2H-CdI2 (space group P-3m1) was studied in hybrid DFT (HSE06), where its computed minimum direct band gap equals 3.297 eV. Measurements on CdI2 (P63mc) find a smallest direct gap of 3.8 eV (at an unstated temperature, by optical reflectivity, on a single crystal). rock-salt EuTe (space group Fm-3m) was studied in MACE-MPA-0 (machine-learned potential), where its bulk modulus B_0 equals 39 GPa. When it is measured, the bulk modulus is 40 GPa. Within GW (G0W0@PBE), ZnSiN2 (space group P3m1) (uniaxial strain ∥ [1-100]: +1.6%) is found to have a computed band gap E_g of 1.60 eV. Within DFT-LDA, TiCrC2 (space group P4/mmm) (remark: not the ground state; doubtful) is found to have a bulk modulus B_0 of 320 GPa.